compound	symmetry	case	method	remark	result	experiment
rhombohedral NbCuO3	R-3c, #167	-	PBE	-	unit cell dimension a 5.213 Å; c-axis lattice parameter 14.35 Å; mass per unit volume 6.032 g/cc; nearest-neighbor distance averaged over all atoms 2.006 Å; shortest Cu–X distance (X any atom) 2.004 Å	-
monoclinic Hg4Se3Te	Cm, #8	-	LDA	-	heat of formation -0.16 eV atom⁻¹	-
orthorhombic CuS2	Pnnm, #58	uniaxial [100] strain of +0.5%	PET-OMat-S (machine-learned potential)	-	V/N 16.6 Å3/atom	unstrained CuS2 (P21): volume = 15.50 Å³/atom (293 K, diffraction)
Hf2Si6C5Ge3	P3m1	-	LDA	-	DOS within ~0.4 eV of EF 0.236 states/eV per atom	-
tetragonal Au2LiAs2	I4/mmm, #139	lattice fixed to that of LiAu2P2	PBE	-	computed bandgap energy 0.00 eV	-
tetragonal HfGeSi4N8	I-4, #82	under uniaxial strain of +1.5% in the [001] direction, other dimensions fixed	PBE	doubtful	harmonic average of the effective mass of holes over crystal directions 2.460 mₑ	-
monoclinic GeSi2O6	C2, #5	-	PBEsol	-	unit cell dimension a 8.657 Å; b 4.922 Å; c-axis lattice parameter 5.522 Å; mass per unit volume 3.174 g/cc; nearest-neighbor distance averaged over all atoms 1.650 Å; β (conventional cell) 90.65 deg	-
tetragonal Zr2CN	P4/mmm, #123	uniaxial [100] strain of +0.75%	vdW-DF-cx	-	lowest Γ-point phonon frequency excluding acoustic modes (imaginary reported as negative) 214.9 cm⁻¹	-
AlNb2C MAX phase	-	(11-20) in-plane biaxial strain of -1%	MACE-MPA-0 (machine-learned potential)	-	V/N 14.6 Å3/atom	-
tetragonal Pb2Cs2Cl3Br3	P-4m2, #115	(001) in-plane biaxial strain of +3%	PET-OMAD-S (machine-learned potential)	-	V/N 40.1 Å3/atom	-
orthorhombic AlScYN3	Imm2, #44	uniaxial [001] strain of +3.6%	r2SCAN	-	V/N 11.9 Å3/atom	-
Bi2InSbTe6	-	sheet, +1% biaxial strain in its plane	HSE06	doubtful	electron affinity χ 4.48 eV	-
BP	F-43m	on the lattice of BAs	r2SCAN	-	computed smallest direct gap 3.409 eV	BP (F-43m): smallest direct gap = 4.25 eV (film, photo- and electroreflectance)
orthorhombic Ga2AlPAs2	Imm2, #44	-	PBEsol	-	harmonic average of the effective mass of holes over crystal directions 0.173 mₑ; Hill shear modulus 44.55 GPa; E_Hill 111.7 GPa; Poisson's ratio (Hill) 0.254; Vickers hardness (empirical model) 6.727 GPa	-
wurtzite HgTe	P6_3mc, #186	-	PBEsol	-	Hill shear modulus 13.27 GPa; E_Hill 36.06 GPa; elastic tensor component C11 61.57 GPa; elastic tensor component C12 36.93 GPa; elastic tensor component C13 28.33 GPa; elastic tensor component C33 72.76 GPa	HgTe (F-43m): shear modulus = 14.6 GPa (290 K, Hill average from single-crystal stiffnesses), Young's modulus = 39.4 GPa (290 K, Hill average from single-crystal stiffnesses)
orthorhombic Al4N3As	Amm2, #38	-	PBE	-	heat of formation -0.79 eV atom⁻¹	-
trigonal Cd3SeTe2	P3m1, #156	uniaxial [0001] strain of -1.2%	PET-MAD-S 1.6 (machine-learned potential)	without LO-TO splitting	highest-frequency Γ mode without LO–TO splitting 177 cm⁻¹	-
Pb4SSe3	I4/mmm	+2.25% uniaxial strain along [001], other dimensions held	PET-OMAD-S (machine-learned potential)	-	energy relative to the unstrained structure 4.945 meV per atom; stress along the uniaxial loading direction (positive for tension) 2.422 GPa	-
orthorhombic WZrPBr	Pmm2, #25	-	PBE	-	heat of formation -0.41 eV atom⁻¹	-
orthorhombic Bi3Co2O7	Cmc2_1, #36	-	PBE+U	-	V/N 13.6 Å3/atom	-
monoclinic GeSiN2O	P2_1, #4	uniaxial [010] strain of -2%	PET-OMAD-S (machine-learned potential)	-	energy relative to the unstrained structure 3.939 meV per atom; stress along the uniaxial loading direction (positive for tension) -4.948 GPa	-
hexagonal ScI3O9	P6_3, #173	-	r2SCAN	doubtful: this method may have relaxed the cell to another structure than the given one	computed smallest direct gap 4.331 eV	band gap = 4.52 eV (UV-vis-NIR optical absorption edge)
orthorhombic GeSe	Ibam, #72	2 GPa	revTPSS	doubtful: it includes the strain energy of another functional's geometry	enthalpy relative to the rock-salt phase 99.24 meV per atom	-
hexagonal NbTa2C3	P-62m, #189	-	PET-OMat-S (machine-learned potential)	-	Hill shear modulus 134.7 GPa; E_Hill 345.0 GPa; elastic tensor component C11 405.4 GPa; elastic tensor component C12 191.6 GPa; elastic tensor component C13 144.1 GPa; elastic tensor component C33 611.5 GPa	-
GaAl3N2P2	Pm	-	PET-OMat-S (machine-learned potential)	-	ΘD (elastic) 600.2 K	-
PdSn	Pm-3m	-	PET-OMat-S (machine-learned potential)	-	energy per atom referenced to the Pnma structure 157.6 meV per atom	-
orthorhombic PtSi	Pnma, #62	lattice fixed to that of NiSi	PBEsol	-	DOS within ~0.4 eV of EF 0.208 states/eV per atom	-
monoclinic Cd2MgSeTe2	Cm, #8	-	PBEsol	without LO-TO splitting	highest-frequency Γ mode without LO–TO splitting 278 cm⁻¹	-
CeZnSbO	P4/nmm	-	LDA	-	V/N 19.1 Å3/atom	-
B1 LiBr	-	-	PBE	-	conduction-band effective mass 0.35 mₑ	-
cubic CoFe15	Pm-3m, #221	uniaxial [001] strain of +2%	MACE-MPA-0 (machine-learned potential)	-	V/N 11.9 Å3/atom	-
MnCoB2	Amm2	-	rSCAN	-	DOS within ~0.2 eV of EF 0.537 states/eV per atom; average vF 2.639 10⁵ m/s; spin polarization near the Fermi level -30.43 %; largest atomic spin magnetic moment 2.306 μ_B	-